Computed values

evGW0@r2SCAN gives AlN in F$\bar{4}$3m ([110] axis strained uniaxially by -1%) a computed minimum vertical band gap of 6.412 eV. When AlN (F-43m) is measured, the smallest direct gap is 5.93 eV (film, spectroscopic ellipsometry).

DFT (PBEsol) gives Cs$_2$PbBr$_4$ in C2/m (biaxially strained by -2% in the (010) plane) a computed minimum vertical band gap of 2.828 eV.

hybrid DFT (HSE06) predicts that AlBN$_2$ in P3m1 ([11$\bar{2}$0]–[1$\bar{1}$00] shear strain: +2.25%) has a computed minimum vertical band gap of 6.425 eV.

DD-RSH-CAM predicts that LuTaSe$_4$ in P2/c ([010] axis strained uniaxially by -1%) has a computed minimum vertical band gap of 1.225 eV.

hybrid DFT (HSE06) predicts that RbMgAgTe$_2$ in I$\bar{4}$m2 (using the CsMgAgTe$_2$ cell parameters) has a computed minimum vertical band gap of 2.227 eV.

DFT (r2SCAN) gives SrAl$_2$C$_2$ in P$\bar{3}$m1 (biaxially strained by -0.5% in the (0001) plane) a computed minimum vertical band gap of 1.649 eV.

evGW0@PBEsol gives Cs$_2$AlH$_5$ in P4/mmm a computed minimum vertical band gap of 4.939 eV.

r2SCAN0 gives CsAgSeF6 in P312 a computed minimum vertical band gap of 6.580 eV.

DFT (PBEsol) predicts that InAlS$_3$ in R3c ([0001] axis strained uniaxially by -3%) has a computed minimum vertical band gap of 1.869 eV.

QSGW predicts that Ba$_2$AlTaO$_6$ in Fm$\bar{3}$m has a computed minimum vertical band gap of 6.332 eV.

r2SCAN+D3(BJ)-ATM predicts that ScY$_2$AlO$_6$ in C2/m (using the ScIn$_2$AlO$_6$ cell parameters) has a computed minimum vertical band gap of 4.791 eV.

hybrid DFT (HSE06) predicts that B$_7$P$_2$As$_3$Sb$_2$ in R3m (biaxially strained by +1.2% in the (11$\bar{2}$0) plane) has a computed minimum vertical band gap of 1.982 eV, a strain energy of 4.461 meV/atom and an avg. in-plane stress (+ = tension) of 4.112 GPa.

WC predicts that CuAl$_2$PS$_2$ in I$\bar{4}$m2 has a computed minimum vertical band gap of 1.155 eV.

B1WC gives B$_5$Bi$_2$As$_2$Sb in R3m (biaxially strained by +2% in the (0001) plane) a computed minimum vertical band gap of 0.996 eV.

hybrid DFT (HSE06) predicts that AuCuGa$_2$O$_4$ in P$\bar{6}$m2 (P = 8 GPa) has a computed minimum vertical band gap of 2.748 eV.

hybrid DFT (HSE06) predicts that Cu$_3$PSe$_4$ in P$\bar{4}$3m (biaxially strained by +1% in the (001) plane) (remark: doubtful) has a computed minimum vertical band gap of 0.674 eV. When unstrained Cu3PSe4 (Pmn21) is measured, the band gap is 1.35 eV (optical band gap).

DFT-LDA predicts that In$_3$Ga$_2$P$_2$As$_3$ in C2 (remark: doubtful: the gap is so narrow that the bands may be crossed or inverted) has a computed minimum vertical band gap of 0.118 eV.

hybrid DFT (HSE06) gives MgZnO$_2$ in C2/m ([010] axis strained uniaxially by -1%) a computed minimum vertical band gap of 4.321 eV. In experiments on MgZnO2 (alloy, P63mc), the band gap is 4.5 eV (film).

hybrid DFT (HSE06) predicts that SrGeCl in R$\bar{3}$m has a computed minimum vertical band gap of 0.335 eV and a direction-averaged hole mass m$_h$ (harmonic mean) of 1.128 mₑ.

r2SCAN+SOC gives Al$_3$AsSb$_2$ in P3m1 a computed minimum vertical band gap of 0.627 eV.

v2-sregTM gives BiInSb$_2$Se$_6$ in Cm a computed minimum vertical band gap of 0.824 eV.

evGW@r2SCAN gives K$_6$Au$_4$BrCl in I4/mmm a computed minimum vertical band gap of 1.974 eV.

hybrid DFT (HSE06) predicts that Na$_2$TeSOF$_4$ in Cm has a computed minimum vertical band gap of 3.527 eV and a direction-averaged hole mass m$_h$ (harmonic mean) of 3.298 mₑ.

DFT (r2SCAN) predicts that CdAlSiN$_3$ in P2$_1$ has a computed minimum vertical band gap of 3.308 eV.

HSE03 predicts that InAl6P7 in R3m has a computed minimum vertical band gap of 2.647 eV.

DFT (PBEsol) gives In2GaAlTe4 in C2 a computed minimum vertical band gap of 0.419 eV.

DFT (r2SCAN) gives Ba$_5$Te$_3$SSe in Cm a computed minimum vertical band gap of 2.316 eV.

hybrid DFT (HSE06) predicts that Sn$_3$Si$_5$ in I$\bar{4}$2m has a computed minimum vertical band gap of 1.147 eV, a direction-averaged hole mass m$_h$ (harmonic mean) of 0.163 mₑ, a shear modulus (VRH average) of 48.09 GPa, a Hill-averaged Young's modulus of 118.1 GPa, an elastic constant C$_{11}$ of 119.9 GPa and an elastic constant C$_{12}$ of 47.99 GPa.

optB88-vdW gives HfSnO$_4$ in C2/c (+1.5% (100) biaxial strain, out-of-plane dimension fixed) a computed minimum vertical band gap of 3.128 eV.

MS1 gives BeTe in P$\bar{3}$m1 a computed minimum vertical band gap of 2.945 eV. When BeTe (F-43m) is measured, the smallest direct gap is 4.2 eV.

HLE16 predicts that MgZn$_4$SSe$_4$ in R3m (P = 4.5 GPa) has a computed minimum vertical band gap of 3.058 eV.

DD-r2SCANH gives LaSbS$_2$F$_2$ in Pmn2$_1$ a computed minimum vertical band gap of 3.034 eV.